DFT results

tetragonal Rh5Zn (P4/mmm), (001)-plane biaxial strain: +0.8% by rVV10 → V/N 14.5 Å³/atom
orthorhombic Cu2GeSe3 (Imm2) by HISS (remark: doubtful) → calculated smallest valence-to-conduction band gap at the same k-point 0.341 eV [experimental value: band gap = 0.78 eV (direct)]
trigonal FrAu3S2 (P-3m1) by DD-RSH-CAM+SOC → calculated smallest valence-to-conduction band gap at the same k-point 3.626 eV
orthorhombic Sc2Co2MnFeGe4 (C222) by DFT-PBEsol (remark: not the ground state) → magnetization M 0.23 Bohr magnetons per atom
trigonal BaIrRhO6 (P312) by PBEsol+DMFT → largest local d moment surviving at long times in the paramagnet 0.050 μB, largest unscreened (instantaneous) d-shell local moment 1.275 μB, QP mass enhancement 1.012
rhombohedral ScFeB2O6 (R-3) by PBEsol+SOC (remark: not the ground state) → magnetization M 0.50 Bohr magnetons per atom
monoclinic NbCdI4 (C2/m) by HSE06+D3(BJ) → formation energy per atom -0.67 eV/atom
cubic MgScCu2 (Fm-3m) by SevenNet-l3i5 (machine-learned potential) (remark: without LO-TO splitting) → highest phonon wavenumber at q = 0 (without LO–TO splitting) 249 1/cm
orthorhombic Ta3TiSi8 (C222) by DFT-PBEsol → density of states within about 0.4 eV of the Fermi energy 0.314 states/eV per atom, maximum zone-centre vibrational frequency of the computational cell 423.6 1/cm, alloy formation enthalpy from the Fddd parent compounds TiSi2 and TaSi2 -10.39 meV per atom
Bi3GaO (Pm-3m) by DFT-PBEsol → formation energy per atom -0.07 eV/atom
hexagonal BaAuSn (P6_3/mmc), (11-20)-plane biaxial strain: +1.5% by hybrid DFT (HSE06) → V/N 33.0 Å³/atom
tetragonal ordered Mg0.5Zn0.5O (P4/mmm), uniaxial strain ∥ [110]: +1%, transverse dimensions constant by DFT-PBEsol → E_strained − E_unstrained 0.487 meV per atom, σ (uniaxial, tension positive) 2.562 GPa
tetragonal CaGa3Al4 (P4/mmm) by DFT (r2SCAN) → phonon-induced electrical resistivity parallel to the basal plane at 300 K 14.28 uOhm cm, phonon resistivity ρph parallel to c at T = 300 K 67.17 uOhm cm, electron-phonon coupling strength λ 0.352, mean free path of electrons at 300 K 11.24 nm
SrRuGa (P4/nmm) by DFT-PBEsol → formation energy per atom -0.25 eV/atom
HfSe (P63/mmc) by DFT-PBEsol → phonon-induced electrical resistivity parallel to the basal plane at 300 K 24.77 uOhm cm, phonon resistivity ρph parallel to c at T = 300 K 23.82 uOhm cm, electron-phonon coupling strength λ 0.255, mean free path of electrons at 300 K 11.41 nm
tetragonal SrTaNO2 (P4mm) by SevenNet-0+D3(BJ) (machine-learned potential) → V/N 13.4 Å³/atom
rhombohedral Ga2Al5P4Sb3 (R3m) by r²SCAN+D3(BJ) → calculated smallest valence-to-conduction band gap at the same k-point 0.179 eV
tetragonal W3Li2 (I4/mmm) by DFT (LDA) → calculated bandgap energy 0.00 eV
plattnerite (PbO2), (100)-plane biaxial strain: +2.4% by PET-OMAD-S (machine-learned potential) → E_strained − E_unstrained 6.393 meV per atom, average in-plane normal stress (+ tensile, − compressive) 3.130 GPa
NaCdPO4 (I-4), +3% biaxial strain in the (100) plane by DFT (r2SCAN) → E_strained − E_unstrained 5.918 meV per atom, average in-plane normal stress (+ tensile, − compressive) 2.022 GPa
beta-Ga2Se3 (Cc), +3% biaxial strain in the (010) plane by DFT-PBEsol (remark: doubtful) → average ε∞ 8.345, directionally averaged long-wavelength refractive index 2.889 [experimental value: unstrained Ga2Se3 (F-43m): refractive index = 2.7 (Wemple-DiDomenico fit to the index from reflectance below the gap); unstrained Ga2Se3 (phase not stated): electronic permittivity = 8.9]
monoclinic LaLuTa2O8 (C2) by DFT-PBEsol → vt (polycrystal) 2.780 km/s, Debye temperature ΘD from the average sound velocity 397.6 K
trigonal BaVBiO6 (P312) by r²SCAN+D3(BJ) → me* 0.56 mₑ
monoclinic CaMnBr4Cl2 (C2) by LDA+U → magnetization M 0.38 Bohr magnetons per atom
orthorhombic BAl2P3 (Immm) by hybrid DFT (HSE06) → V/N 14.0 Å³/atom
tetragonal YCuOSe (P4/nmm) by DFT (r2SCAN) → V/N 16.4 Å³/atom
tetragonal Zr2VC2N (I4/mmm) by DFT-PBEsol → formation energy per atom -0.90 eV/atom
cubic LiYPdPb (F-43m) by WC (remark: doubtful: the gap is so narrow that the bands may be inverted) → mh* (harmonic average over directions) 0.223 mₑ
B2 CoAl (Pm-3m) by HISS → calculated bandgap energy 0.00 eV [experimental value: band gap = 0 eV (metallic, no gap)]
monoclinic NbV3Pd8 (C2/m) by LDA (VWN) → density of states within about 0.4 eV of the Fermi energy 0.794 states/eV per atom
Ca2InSbO6 (C2/m), +1.6% biaxial strain in the (100) plane by optPBE-vdW → E_strained − E_unstrained 5.266 meV per atom, average in-plane normal stress (+ tensile, − compressive) 4.136 GPa
tetragonal LuSbS (I4/mmm) by DFT (r2SCAN) → density of states within about 0.2 eV of the Fermi energy 0.045 states/eV per atom, G_VRH 38.14 GPa, Young's modulus (Voigt–Reuss–Hill average) 98.86 GPa, C11 140.5 GPa, C12 87.29 GPa, C13 25.53 GPa